Compound & Symmetry & Case & Theory & Average volume per atom [A^3/atom] & experiment \\
\hline
fluorite-type Al2Cu & - & +1.5% biaxial strain in the (001) plane & DFT (PBE) & 16.5 & unstrained Al2Cu (I4/mcm): volume 14.96 Å³/atom (diffraction) \\
4H-Ge & - & at 3 GPa & GFN1-xTB (tight binding) & 23.5 & Ge (Fd-3m) at ambient pressure: volume 22.63 Å³/atom (298 K, diffraction) \\
Nb3VO8 & P2/m & - & SevenNet-0 (machine-learned potential) & 12.3 & - \\
La3Mn5SnO14 & P321 & - & PBE+U & 14.1 & - \\
tetragonal BaTiO3 & P4mm, tetragonal & - & DFT (PBEsol) & 12.7 & volume 12.81 Å³/atom (298 K, diffraction) \\
rhombohedral CsKH6SnO6 & R3, rhombohedral & +3% biaxial strain in the (0001) plane & DFT (PBE) & 12.5 & - \\
cubic thallium tin sulfide Tl4SnS4 & P-43m, cubic & - & DFT (PBEsol) & 28.5 & Tl4SnS4 (P21/c): volume 28.52 Å³/atom (293 K, diffraction) \\
tetragonal WSi2 & I4/mmm & - & AM05 & 13.3 & volume 13.48 Å³/atom (diffraction) \\
rhombohedral Mn2OS & R-3m, rhombohedral & spins alternating (10-10) planes & DFT (PBEsol) & 12.7 & - \\
hexagonal ZrMoCS & P-6m2, hexagonal & P-6m2 order with 0% unlike pairs & DFT (PBEsol) & 13.9 & - \\
Li2CdZnF6 & R3 & +1.6% uniaxial strain along [11-20] & DFT (PBEsol) & 11.2 & - \\
monoclinic ordered CsGeCl1.5Br1.5 & Cm, monoclinic & - & DFT-LDA & 29.3 & - \\
PbSnS2 & Pmc21 & - & rev-vdW-DF2 & 25.4 & - \\
InVCSn & P3m1 & - & DFT (PBE) & 20.2 & - \\
orthorhombic barium manganese vanadium oxide Ba2MnVO6 & Pmm2, orthorhombic & +1.5% biaxial strain in the (001) plane & CHGNet 0.3.0 (machine-learned potential) & 13.7 & - \\
LiCd5O3F5 & R3m & +1% biaxial strain in the (0001) plane & SevenNet-l3i5+D3(BJ) (machine-learned potential) & 15.5 & - \\
monoclinic ordered Hf0.5Zr0.5TaS4 & P2/m, monoclinic & -3% uniaxial strain along [010] & PBE+D3(BJ) & 19.4 & - \\
tetragonal strontium cadmium fluoride SrCdF4 & P4/mmm, tetragonal & - & DFT (PBE) & 15.3 & - \\
trigonal indium gallium aluminum phosphide In2Ga3AlP6 & P3m1, trigonal & - & DFT (PBEsol) & 21.9 & - \\
LaB2O4Cl & P-1 & at 8 GPa & MACE-MPA-0 (machine-learned potential) & 12.5 & LaB2O4Cl (P-1) at ambient pressure: volume 13.53 Å³/atom (diffraction) \\
monoclinic GeSi5C5Sn & Pm, monoclinic & -2% biaxial strain in the (001) plane & PBE+D3(BJ) & 12.0 & - \\
hexagonal Gd-Pb-Sn compound Gd5Pb3Sn & P63/mcm, hexagonal & - & PBE+U & 29.5 & - \\
beta-HgS & - & - & DFT (PBEsol) & 25.6 & volume 25.05 Å³/atom (diffraction) \\
orthorhombic Ag-Al compound AgAl & Cmmm, orthorhombic & at 2.5 GPa & r2SCAN meta-GGA & 16.3 & AgAl (R-3m) at ambient pressure: volume 17.18 Å³/atom (diffraction) \\
B2 AuZn & - & - & rVV10 & 16.6 & volume 15.58 Å³/atom (diffraction) \\
monoclinic yttrium scandium nitride YScN2 & C2/m, monoclinic & - & PW91 & 13.2 & - \\
tetragonal ordered SrHf0.5Ti0.5O3 & P4/mmm, tetragonal & at 12 GPa & DFT (PBE) & 12.4 & - \\
trigonal Mo-Ru compound MoRu3 & P3m1, trigonal & +1% uniaxial strain along [0001] & DFT (PBE) & 14.4 & - \\
InGa3Se3S & P3m1 & -2% biaxial strain in the (0001) plane & r²SCAN+rVV10 & 24.2 & - \\
rhombohedral ordered CdSn0.5Si0.5O3 & R3, rhombohedral & -2.4% biaxial strain in the (10-10) plane & DFT (PBEsol) & 11.4 & - \\
orthorhombic BC2N & Pmm2, orthorhombic & - & DFT (PBEsol) & 5.8 & - \\
cubic Hf-Co compound HfCo2 & Fd-3m, cubic & - & revTPSS & 12.9 & volume 13.68 Å³/atom (diffraction) \\